## Ca2In2SeS4 (P-3m1)
r2SCAN+rVV10 results
density ρ: 3.73 g/cm³
decomposition energy (negative if stable): 59 meV per atom
cohesive energy Ec: 4.20 eV/atom

## HfZrSeS5 (Pm)
r2SCAN+rVV10 results
lattice thermal conductivity along the a axis at 300 K from the Boltzmann transport equation with r2SCAN: 8.77 W/m-K
κL along b at 300 K (r2SCAN, phonon BTE): 16.71 W/m-K
lattice thermal conductivity along [001] at 300 K obtained by solving the BTE with r2SCAN force constants: 1.55 W/m-K
r2SCAN BTE mean free path Λ50 at 50% thermal conductivity accumulation at 300 K: 70.6 nm
average lattice thermal conductivity κL at 300 K without isotope scattering (Boltzmann transport equation, r2SCAN): 9.12 W/m-K
proportion of heat-carrying phonon scattering due to four-phonon interactions in an r2SCAN BTE calculation at 300 K: 6.8 %

## iron cobalt silicide Fe2Co3Si (P-3m1), (0001) facet
r2SCAN results
E_surf: 2.6 J m⁻²

## YMoB4 (Pbam)
r2SCAN+rVV10 results
density ρ: 5.99 g/cm³
decomposition energy (negative if stable): -42 meV per atom
cohesive energy Ec: 6.61 eV/atom

## Na2SeO4 (Fddd)
HSE06 results
volume per atom: 14 Å³ per atom
experimental value: volume 13.94 Å³/atom (diffraction)

## InSbTe3 (R3m)
strained cells' levels (r2SCAN, without spin-orbit coupling) results
hole deformation potential: 2.7 eV

## scandium oxide Sc4O (I41/amd)
r2SCAN+rVV10 results
shear modulus μ: 38 GPa
elastic modulus: 98 GPa

## indium tin telluride InSnTe3 (R-3)
HSE06 results
calculated bandgap: 0.7 eV

## intermetallic Rh2In5(0001) surface (P63/mmc)
r2SCAN+rVV10 results
work function Φ: 3.8 eV

## Sr5Si2Bi (I4/mcm)
r2SCAN+rVV10 results
width of the photon-energy range with indefinite permittivity: 0.00 eV
C*: 4
lightness L*: 71.4
a*: -3
yellowness (b*): 1
solar absorptivity of a planar surface: 61 %

## intermetallic CaRhAl(101) surface (Pnma)
r2SCAN results
E_surf: 0.9 J m⁻²

## thortveitite (scandium disilicate), gap: HSE06, wavelength: 589, thickness: 500
r2SCAN with independent particles and HSE06's gap results
polarization-dependent absorption edge shift: 0.27 eV
linear absorption coefficient at a wavelength of 589 nm: 0.00 per μm
maximum theoretical power conversion efficiency (PCE) of a solar absorber layer 500 nm thick: 0.0 %
electronic contribution to the relative permittivity at the independent-particle level: 3.09
Abbe number: 56.0